Formula	Space group	measured	Theory	Result
URb2Br2Cl4	No. 12	-	HSE06 hybrid DFT	max. abs. magnetic moment per U atom (within atomic spheres) 1.87 Bohr magnetons
KVBr$_3$	P6$_3$/mmc	-	HSE06 hybrid DFT	max. abs. magnetic moment per V atom (within atomic spheres) 2.53 Bohr magnetons
Cd2FeGeO4	P1	-	HSE06 hybrid DFT	max. abs. magnetic moment per Fe atom (within atomic spheres) 3.39 Bohr magnetons
farringtonite-type cobalt orthophosphate	P2$_1$/c	ordered moment = 3.77 μB (single crystal, for Co, 4.2 K, single-crystal neutron diffraction)	HSE06 hybrid DFT	max. abs. magnetic moment per Co atom (within atomic spheres) 2.66 Bohr magnetons
ilmenite-type cobalt metatitanate	-	ordered moment = 3.08 μB (ilmenite, for Co, 1.5 K, neutron powder diffraction)	HSE06 hybrid DFT	max. abs. magnetic moment per Co atom (within atomic spheres) 2.60 Bohr magnetons
WOTe$_7$Cl$_5$	Pcca	-	HSE06 hybrid DFT	max. abs. magnetic moment per W atom (within atomic spheres) 0.32 Bohr magnetons
BiFe$_2$GaO$_6$	C2/c	-	HSE06 hybrid DFT	max. abs. magnetic moment per Fe atom (within atomic spheres) 3.87 Bohr magnetons; max. abs. magnetic moment per O atom (within atomic spheres) 0.12 Bohr magnetons
CuTiF6	P-1	-	HSE06 hybrid DFT	max. abs. magnetic moment per Cu atom (within atomic spheres) 0.85 Bohr magnetons
Rb$_3$K$_2$OsO$_6$	C2/m	-	HSE06 hybrid DFT	max. abs. magnetic moment per Os atom (within atomic spheres) 0.43 Bohr magnetons
AgNiInF6	P-31c	-	HSE06 hybrid DFT	max. abs. magnetic moment per Ni atom (within atomic spheres) 1.76 Bohr magnetons
Ag2CuMgCl6	P1	-	HSE06 hybrid DFT	max. abs. magnetic moment per Cu atom (within atomic spheres) 0.67 Bohr magnetons
vanadium dioxide(R)	-	-	HSE06 hybrid DFT	max. abs. magnetic moment per V atom (within atomic spheres) 0.80 Bohr magnetons
Ra$_2$VCl$_6$	P2$_1$/c	-	HSE06 hybrid DFT	max. abs. magnetic moment per V atom (within atomic spheres) 2.45 Bohr magnetons
Sr$_2$MnZrO$_6$	Fm$\bar{3}$m	-	HSE06 hybrid DFT	max. abs. magnetic moment per Mn atom (within atomic spheres) 2.59 Bohr magnetons
KNa$_4$Pd$_3$F$_{12}$	Im$\bar{3}$	-	HSE06 hybrid DFT	max. abs. magnetic moment per Pd atom (within atomic spheres) 0.21 Bohr magnetons
KNa$_2$OsO$_5$	Immm	-	HSE06 hybrid DFT	max. abs. magnetic moment per Os atom (within atomic spheres) 0.32 Bohr magnetons; max. abs. magnetic moment per O atom (within atomic spheres) 0.13 Bohr magnetons
RbMgMnCl$_5$	C2/c	-	HSE06 hybrid DFT	max. abs. magnetic moment per Mn atom (within atomic spheres) 4.35 Bohr magnetons
CrHfTiO6	P42nm	-	HSE06 hybrid DFT	max. abs. magnetic moment per Cr atom (within atomic spheres) 1.74 Bohr magnetons
Ba4Y2Cu6O13	Pmmm	-	HSE06 hybrid DFT	max. abs. magnetic moment per Cu atom (within atomic spheres) 0.68 Bohr magnetons
BaNiIrO6	P312	-	HSE06 hybrid DFT	max. abs. magnetic moment per Ir atom (within atomic spheres) 1.16 Bohr magnetons; max. abs. magnetic moment per O atom (within atomic spheres) 0.22 Bohr magnetons
Ni$_4$B$_2$S$_6$O$_{25}$	P$\bar{3}$	-	HSE06 hybrid DFT	max. abs. magnetic moment per Ni atom (within atomic spheres) 1.75 Bohr magnetons
Cs$_2$PCl$_6$	Fm$\bar{3}$m	-	HSE06 hybrid DFT	max. abs. magnetic moment per P atom (within atomic spheres) 0.20 Bohr magnetons
CsCuMnCl5	C2/c	-	HSE06 hybrid DFT	max. abs. magnetic moment per Mn atom (within atomic spheres) 4.42 Bohr magnetons; max. abs. magnetic moment per Cu atom (within atomic spheres) 0.66 Bohr magnetons
RbMnAsCl$_6$	P312	-	HSE06 hybrid DFT	max. abs. magnetic moment per Mn atom (within atomic spheres) 4.50 Bohr magnetons
C$_{40}$H$_{24}$F$_4$N$_2$O$_8$Ru$_2$	P$\bar{1}$	-	HSE06 hybrid DFT	max. abs. magnetic moment per Ru atom (within atomic spheres) 0.74 Bohr magnetons
YBiFe$_2$O$_6$	R3	-	HSE06 hybrid DFT	max. abs. magnetic moment per Fe atom (within atomic spheres) 3.98 Bohr magnetons
MgPt$_2$RhO$_6$	Cmmm	-	HSE06 hybrid DFT	max. abs. magnetic moment per Rh atom (within atomic spheres) 0.67 Bohr magnetons
SrCoZnP	P4/nmm	-	HSE06 hybrid DFT	max. abs. magnetic moment per Co atom (within atomic spheres) 0.81 Bohr magnetons
NaLaFeWO6	P21	-	HSE06 hybrid DFT	max. abs. magnetic moment per Fe atom (within atomic spheres) 3.43 Bohr magnetons
Mg$_2$VBr$_6$	P$\bar{3}$1m	-	HSE06 hybrid DFT	max. abs. magnetic moment per V atom (within atomic spheres) 2.59 Bohr magnetons
BiMnCrO$_6$	P4$_2$nm	-	HSE06 hybrid DFT	max. abs. magnetic moment per Mn atom (within atomic spheres) 2.62 Bohr magnetons; max. abs. magnetic moment per Cr atom (within atomic spheres) 2.41 Bohr magnetons
Sr$_3$Mn$_2$AlO$_9$	P$\bar{3}$m1	-	HSE06 hybrid DFT	max. abs. magnetic moment per Mn atom (within atomic spheres) 2.51 Bohr magnetons; max. abs. magnetic moment per O atom (within atomic spheres) 0.15 Bohr magnetons